Calculated properties

Compound & Symmetry & Case & Theory & Remark & Result & observed \\
\hline
BaTiSe3 & P4mm & - & SOGGA & - & density of states N(E) averaged over approximately EF ± 0.2 eV 0.322 states/eV per atom & - \\
V6MoMn & Cmmm & - & r2SCAN & - & atomic volume 13.1 Å^3/atom & - \\
FeCoSi & Pnma & at 7.5 GPa & PBEsol & - & a-axis length 4.771 Å; b 3.644 Å; length of lattice vector c 6.924 Å; mass density 7.882 g cm⁻³; average nearest-neighbour interatomic distance 2.266 Å; d_min(Si–first shell) 2.253 Å & FeCoSi (Pnma): a = 4.942, b = 3.776, c = 7.172 Å (powder, Guinier X-ray diffraction, on the paper's own axes) \\
SrCu3O4 & Pm-3n & - & r2SCAN & - & reflectance R at λ = 589 nm 20.50 %; optical constant n at 589 nm 1.646; extinction coefficient κ (λ = 589 nm) 1.132; optical constant n at 193 nm 1.325; extinction coefficient κ (λ = 193 nm) 0.912 & - \\
TiAsO4F & C2/m & - & HSE06 & - & calculated smallest valence-to-conduction band gap at the same k-point 4.929 eV & - \\
Mn4P3 & C2/m & at 6 GPa & HSE06 & - & calculated bandgap energy 0.00 eV & - \\
MnRh2Cd4 & P4/mmm & - & HSE06 & - & atomic volume 18.9 Å^3/atom & - \\
NbMoRuCu & F-43m & - & RPA@PBEsol & doubtful: it includes the strain energy of another functional's geometry & formation enthalpy 0.19 eV atom⁻¹ & - \\
Mg4Zn2S3Te3 & P3m1 & on the lattice of Cd4Zn2S3Te3 & PET-OMat-S+D3(BJ) (machine-learned potential) & - & isotropic shear modulus μ (Hill approximation) 17.25 GPa; Hill Young's modulus EH 44.92 GPa; c11 68.65 GPa; c12 26.28 GPa; c13 19.50 GPa; c33 71.85 GPa & - \\
Ta2WFe & P4/mmm & no spin & WC & - & density of states N(E) averaged over approximately EF ± 0.4 eV 0.809 states/eV per atom & - \\
Pb4GeS5 & I4 & - & r2SCAN+rVV10 & - & strong optical absorption onset E_onset at 10 μm⁻¹ 1.680 eV; reflectance R at λ = 589 nm 44.66 %; optical constant n at 589 nm 4.769; extinction coefficient κ (λ = 589 nm) 1.091; optical constant n at 193 nm 0.994; extinction coefficient κ (λ = 193 nm) 1.865 & - \\
SrSi4O9 & C2 & - & PBEsol & - & compression modulus 149 GPa & - \\
Mg3P2O8 & Cmce & +2% biaxial strain in the (001) plane & LAK & - & calculated bandgap energy 5.95 eV & - \\
SrPb2Hf3O9 & Cmmm & - & PBEsol & - & formation enthalpy -2.89 eV atom⁻¹ & - \\
ZrPt6Cu & P4/mmm & - & PET-MAD-S 1.6 (machine-learned potential) & - & compression modulus 187 GPa & - \\
LaCuGe & P-6m2 & +1.5% biaxial strain in the (0001) plane, other dimensions held & MACE-MPA-0 (machine-learned potential) & without LO-TO splitting & maximum zone-center phonon frequency (no LO-TO splitting) 168 cm-1 & - \\